Simulation summary

Within HSE06 hybrid DFT, rhombohedral In2Ga3AsSb4 in R3m is found to have a theoretical minimum vertical band gap of 0.209 eV.
Within DFT-LDA, LiO in P42/mnm (-3% biaxial strain in the (001) plane) is found to have a theoretical minimum vertical band gap of 3.505 eV. Experiment gives unstrained LiO (P63/mmc) an optical gap of 3.0 eV (powder, 295 K, UV/Vis diffuse reflectance).
Within DFT-LDA, zinc-blende magnesium telluride (+2.4% strain applied along the [110] axis) is found to have a theoretical minimum vertical band gap of 2.318 eV. As measured, unstrained MgTe (F-43m) has a band gap of 3.6 eV.
Within DFT-LDA, orthorhombic Mg3CdO4 in Pmmm is found to have a theoretical minimum vertical band gap of 2.882 eV.
Within M11-L, tetragonal RbLiCdSe2 in I-4m2 is found to have a theoretical minimum vertical band gap of 2.354 eV.
LiTiPtAl in F-43m (on the lattice of LiTiPtIn) was studied in HSEsol, where its theoretical minimum vertical band gap equals 1.923 eV.
trigonal Al3NPAs in P3m1 (at 4 GPa) was studied in r2SCAN0, where its theoretical minimum vertical band gap equals 1.198 eV.
Within HLE16, Sr2AlAsO6 in Fm-3m is found to have a theoretical minimum vertical band gap of 1.389 eV.
orthorhombic InGaAl2N4 in Amm2 (ε_biax = -0.5% in the (001) plane) was studied in r2SCANh, where its theoretical minimum vertical band gap equals 2.832 eV.
trigonal calcium nitride in P-3m1 was studied in evGW@r2SCAN, where its theoretical minimum vertical band gap equals 3.307 eV. As measured, Ca3N2 (α, anti-bixbyite, Ia-3) has a band gap of 1.55 eV.
Within WC, tetragonal SrSiN2 in I-42d is found to have a theoretical minimum vertical band gap of 3.475 eV. As measured, SrSiN2 (P21/c) has a band gap of 4.2 eV (powder, diffuse reflectance).
ferroelectric LiNbO3 in R3c (+2.4% uniaxial strain along [0001], other dimensions held) was studied in DD-r2SCANH, where its theoretical minimum vertical band gap equals 5.786 eV. Measurements on unstrained LiNbO3 (R3c) find a smallest direct gap of 3.8 eV (single crystal, optical absorption).
Within r2SCAN meta-GGA, trigonal Ca2BaTe3 in P-3m1 is found to have a theoretical minimum vertical band gap of 2.629 eV.
Within HISS, orthorhombic MgZn2SSe2 in Cmc21 is found to have a theoretical minimum vertical band gap of 3.620 eV and a directionally averaged hole effective mass (harmonic mean) of 0.468 m₀.
tetragonal Sc2InAlN4 in P4mm was studied in TASK, where its theoretical minimum vertical band gap equals 1.214 eV.
orthorhombic In4AlP4Sb in Imm2 was studied in HSE06 hybrid DFT, where its theoretical minimum vertical band gap equals 0.965 eV.